Compound	Symmetry	Case	Method	Remark	Theoretical E$_{gap}$ [eV]	expt.
CaCo$_{2}$O$_{4}$	P$\bar{1}$	lattice fixed to that of CaMn$_{2}$O$_{4}$	PBE	-	0.00	-
NiFe	Pm$\bar{3}$m	-	vdW-DF-cx	-	0.00	-
BaLa2HfO6	R32	at 6 GPa	PBEsol	-	2.30	-
SnSiO4	P2	at 1.5 GPa	HSE06@PBE	-	4.04	-
FeSi-type ruthenium monosilicide	P2$_{1}$3	-	LDA	-	0.22	band gap = 0.26 eV (electrical transport)
ordered Ge$_{0.5}$Si$_{0.5}$O$_{2}$	P2$_{1}$/c	uniaxially strained by -0.5% along [010]	HSE06@PBE	-	4.97	-
ordered GaTe$_{0.25}$Se$_{0.5}$S$_{0.25}$	P3m1	P3m1 atomic arrangement with 25% mixed pairs	rev-vdW-DF2	-	0.47	-
ordered MoSe$_{1.5}$Te$_{0.5}$	P3m1	-	PBE+D3(BJ)	-	0.37	MoSe1.5Te0.5 (alloy, P63/mmc): optical gap = 1.42 eV (1 layer, photoluminescence peak)
Fe$_{3}$Sn	P6$_{3}$/mmc	-	revTPSS	-	0.00	-
SrTiNi$_{2}$Bi$_{2}$	R3m	+0.8% equibiaxial strain in (0001)	PBEsol	-	0.00	-
ordered GeS$_{0.5}$Se$_{0.5}$	-	2D sheet, +1% in-plane uniaxial strain perpendicular to the shortest lattice vector	HSE06@PBE	-	1.44	-
α-cristobalite silicon dioxide	P4$_{1}$2$_{1}$2	uniaxially strained by +2% along [110]	PBE+D3	-	5.99	unstrained SiO2 (phase not stated): band gap = 9.0 eV (indirect)
elemental gallium-II	I$\bar{4}$3d	+1% equibiaxial strain in (111)	WC	-	0.00	unstrained Ga (Cmce): band gap = 0 eV (a metal, no gap)
Pb$_{2}$OS	P$\bar{4}$m2	-	HSE06	-	0.87	-
NbReS$_{2}$Te$_{2}$	Pmn2$_{1}$	+2.4% equibiaxial strain in (001)	r2SCAN+D3(BJ)	-	0.00	-
ordered Sc$_{0.25}$Ga$_{0.75}$N	P$\bar{6}$m2	P = 1.5 GPa	PBEsol	-	0.91	-
strontium magnesium tetrafluoride	R$\bar{3}$m	-	HSE06@PBE	-	8.09	-
KNbS$_{3}$	R3m	-	HSE06@PBE	-	1.39	-
Hg2SeTe	R3m	+3% biaxial strain in the (10-10) plane, other dimensions held	PBEsol	-	0.00	-
Sc$_{6}$GaN$_{7}$	Immm	-1% equibiaxial strain in (100)	PBEsol	doubtful: the gap is so narrow that the bands may be crossed or inverted	0.09	-
LaAgSe$_{2}$	P2$_{1}$2$_{1}$2$_{1}$	-	HSE06	-	2.44	-
MgLa$_{2}$O$_{4}$	I4/mmm	+0.8% equibiaxial strain in (001)	r2SCAN	-	2.92	-
In$_{2}$Al$_{4}$N$_{3}$As$_{3}$	Cm	-	r2SCAN	-	0.00	-
germanium-I	-	-	HSEsol	-	0.19	-